Ba1 Nb1 S3 (P63/mmc), substitutional Bi on the Nb site, 1 in 6 by PET-OMAD-S (machine-learned potential) → substitutional energy 2.78 eV
LiGaS2 (Pna21), (100) surface, 9.8 Å film by PBEsol → electron affinity χ 3.60 eV
Ta1 W2 (Fmmm), neutral interstitial H, 36-atom cell, W-rich by r2SCAN → formation enthalpy 0.08 eV
Fe3 Sn1 (Fm-3m), (1 1 0) surface plane, 8.4 Å film by MACE-MPA-0 (machine-learned potential) → surface energy per unit area 1.41 J/m2
Ge1 N8 Si2 Sn3 (Pm) by PBEsol → density ρ 5.175 g/cm^3, ⟨d_NN⟩ 1.835 angstrom, a 8.285 angstrom, b-axis lattice constant 3.176 angstrom, lattice constant c 8.370 angstrom, angle between the a and c axes of the conventional cell 119.6 °
Hf1 O8 Ti2 Zr1 (Pm), neutral antisite Zr on the Ti sublattice (site 1 of 2), 24-atom cell by PBE → average outward breathing displacement of the defect's nearest neighbours 0.099 angstrom, maximum host-atom displacement 0.485 angstrom
Al1 Ga2 In3 N6 (Cm) by PBEsol → calculated band gap 0.66 eV
Ge2 In1 O7 Sc1 (C2) by PBE → static dielectric constant κ 15.0
Ge1 La1 Ru3 Si1 (P-6c2), substitutional As on the Ge site, 16.7% As by PBEsol → a 5.603 angstrom, lattice constant c 7.376 angstrom, average bond length at the dopant site (6 nearest neighbors) 2.452 angstrom, per-atom volume change ΔV/V_0 0.061 %
C (R-3m), freestanding sheet, 3 layers by r2SCAN+rVV10 (remark: doubtful) → electron work function 4.33 eV [expt.: C (graphene, P63/mmc): work function 4.6 eV (monolayer)]
TiAu4 (C2/m), Ag substituting for Au, 1 in 24 by PBEsol → substitutional energy 0.23 eV
N2 Ta1 V1 (P-6) by PET-MAD-S 1.6 (machine-learned potential) → average volume per atom 10.5 Å³ per atom
zinc-blende GaN (F-43m), (110) surface, 9.5 Å film by PBEsol → ⟨d_NN⟩ 1.904 angstrom, film thickness (nucleus to nucleus) 8.013 angstrom, separation of the closest pair of atoms 1.844 angstrom
Ir1 Ni1 Si2 (Pmn21), (1 0 0) surface plane, 7.0 Å film by vdW-DF-C09 (remark: doubtful: it includes the strain energy of another functional's geometry) → surface energy per unit area 2.57 J/m2
Al2 As1 P1 (P-4m2), substitutional Ge on the As site, 1 in 8 by PBEsol → a 3.941 angstrom, lattice constant c 5.594 angstrom, average bond length at the dopant site (4 nearest neighbors) 2.436 angstrom, per-atom volume change ΔV/V_0 0.283 %
Cd1 Pb1 Se1 Te1 (R3m), (11-20) surface plane, 8.5 Å film by PBEsol → E_vac − E_VBM 4.79 eV